rhombohedral Na3LiCl3I (R3m, no. 160) (biaxial ε_∥ = +1%, (0001) plane) was studied in SevenNet-l3i5+D3(BJ) (machine-learned potential), where its E(ε) − E(0) equals 0.649 meV atom⁻¹ and its avg. in-plane stress (+ = tension) equals 0.446 GPa.
GaAl3N4 (Pm) was studied in PET-MAD-S 1.6+D3(BJ) (machine-learned potential), where its mean atomic volume equals 10.6 A^3/atom.
TaW (Cmmm) (+1.5% uniaxial strain along [100]) was studied in PET-OMAD-S (machine-learned potential), where its mean atomic volume equals 16.6 A^3/atom.
Au3Bi3In2Sn (P3m1) was studied in SevenNet-0 (machine-learned potential), where its enthalpy of formation equals -0.13 eV per atom.
cubic NaLaZr2O6 (Fm-3m, no. 225) was studied in MACE-MPA-0 (machine-learned potential), where its energy difference ΔE with respect to the Imm2 phase equals 134.7 meV atom⁻¹.
orthorhombic CrNbS4 (Cmmm, no. 65) was studied in DFT (LDA) (remark: doubtful: it includes the strain energy of another functional's geometry), where its enthalpy of formation equals -0.80 eV per atom.
Within DFT-PBEsol, rhombohedral Hf4WC5 (R-3m, no. 166) (+0.8% strain applied along the [0001] axis) is found to have a mean strain normal to the load axis of -0.187 %.
rhombohedral IGZO (R3m, no. 160) was studied in SevenNet-0 (machine-learned potential), where its mean atomic volume equals 12.2 A^3/atom.
GaLuO3 (Imm2) was studied in MACE-MPA-0+D3(BJ) (machine-learned potential), where its mean atomic volume equals 11.2 A^3/atom.
orthorhombic ZrTi4N5 (Immm, no. 71) (biaxial ε_∥ = +1%, (001) plane) was studied in DFT-PBE, where its density of electronic states g(E) within roughly 0.2 eV on either side of the Fermi level equals 0.443 states/eV per atom, its E(ε) − E(0) equals 3.189 meV atom⁻¹ and its avg. in-plane stress (+ = tension) equals 5.211 GPa.
Within PBE+D3(BJ), trigonal SnMoSe4 (P-3m1, no. 164) is found to have a density ρ of 6.655 g/cm³, an avg. NN distance r_NN of 2.645 Å, a lattice parameter a of 3.510 Å, a cell parameter along the c axis of 24.82 Å and a mean distance between the tin site and the 6 closest atoms of 2.713 Å.
Within MACE-MPA-0 (machine-learned potential), B1 chromium nitride (remark: not the ground state) is found to have a bulk modulus B_0 of 145 GPa. As measured, CrN (Fm-3m) has a bulk modulus of 257 GPa (powder, 300 K, synchrotron X-ray diffraction in a large-volume press).
rhombohedral In3AlO6 (R3, no. 146) (biaxial ε_∥ = -0.8%, (0001) plane) was studied in DFT-PBE, where its E(ε) − E(0) equals 1.866 meV atom⁻¹ and its avg. in-plane stress (+ = tension) equals -2.889 GPa.
Within DFT-PBEsol, fluorite-type germanium dioxide is found to have an enthalpy of formation of -1.11 eV per atom. In experiments on GeO2 (P3121), the formation enthalpy is -550 kJ/mol (298 K, thermochemical tables).
tetragonal W3MoO12 (P4mm, no. 99) was studied in PET-MAD-S 1.6 (machine-learned potential) (remark: without LO-TO splitting), where its highest phonon wavenumber at q = 0 (without LO–TO splitting) equals 1032 1/cm.
Within PET-OMAD-S (machine-learned potential), monoclinic CoAl7 (P2/m, no. 10) (biaxial ε_∥ = +1.5%, (001) plane) is found to have an E(ε) − E(0) of 3.329 meV atom⁻¹ and an avg. in-plane stress (+ = tension) of 2.292 GPa.